cubic SnO₂ (tin dioxide) (space group Fd3̄m, No. 227) / DFT (r2SCAN) / bulk modulus K: 96 GPa [experimental value: SnO2 (rutile, P42/mnm): bulk modulus = 218 GPa (K' assumed 7)]
hexagonal ZnHgTe₂ (space group P6₃mc, No. 186) / Stillinger-Weber (force field) (remark: without LO-TO splitting) / highest-frequency Γ mode without LO–TO splitting: 266 cm⁻¹
Ag2InGaO4 (space group P312) / hybrid DFT (HSE06) / median optical excitation energy: 6.725 eV
cubic PtRuSc₂ (space group Fm3̄m, No. 225) / DFT (PBEsol) / formation energy per atom: -0.94 eV atom⁻¹
hexagonal Zr₂S (space group P6₃/mmc, No. 194), 2.5 GPa / HSE12s / calculated band gap: 0.00 eV
orthorhombic GaIr₄Mn₃ (space group Pmmm, No. 47) / DFT (PBEsol) (remark: doubtful) / average volume per atom: 13.2 Å3/atom
orthorhombic In₃Sc₄Se (space group Cmmm, No. 65) / DFT (PBEsol) / formation energy per atom: -0.61 eV atom⁻¹
Ta2WVS8 (space group Imm2) / DFT (LDA) / average volume per atom: 17.2 Å3/atom
C2H4Sb4 (space group Cc), at 4.5 GPa / r2SCAN+D3(BJ) / lowest zone-center optical phonon frequency (negative if imaginary): 50.33 cm⁻¹
triclinic C₁₂H₁₀Cl₂ZnN₂O₄ (space group P1̄, No. 2), lattice fixed to that of C₁₂H₁₀Cl₂HgN₂O₄ / HSE06+D3(BJ) (remark: doubtful) / average electron effective mass: 3.50 m₀
monoclinic C₂N₄O₄S₃ (space group C2/c, No. 15) / DFT (LDA) / calculated band gap: 1.80 eV
trigonal Al₂Co₈MoNb (space group P3m1, No. 156) / DFT (PBEsol) / a-axis length: 4.641 Å / c lattice constant: 7.515 Å / mass per unit volume: 8.463 g/cm3 / average nearest-neighbor distance ⟨dNN⟩: 2.407 Å
TiZnAl (space group P63/mmc) / DFT (LDA) / average volume per atom: 14.7 Å3/atom
monoclinic Mn₄SrBaO₆ (space group C2/m, No. 12) / PET-OMat-S (machine-learned potential) (remark: doubtful: it relaxed to a cell whose proportions differ from the given one's by over 8%) / average volume per atom: 15.4 Å3/atom
rhombohedral B₂Al₃N₃P₂ (space group R3m, No. 160) / DFT (r2SCAN) / formation energy per atom: -0.62 eV atom⁻¹
La3S4 (space group Cmmm) / PET-MAD-S 1.6 (machine-learned potential) / Voigt–Reuss–Hill shear modulus: 27.66 GPa / aggregate Young's modulus Y (VRH): 69.95 GPa / Poisson's ratio νH in the Hill approximation: 0.264 / longitudinal acoustic velocity (polycrystalline average): 4.441 km/s / transverse elastic wave velocity in the polycrystal: 2.514 km/s / Debye temperature ΘD from the average sound velocity: 269.3 K [experimental value: La3S4 (I-43d): Debye temperature = 227 K (calorimetric, low-temperature heat capacity)]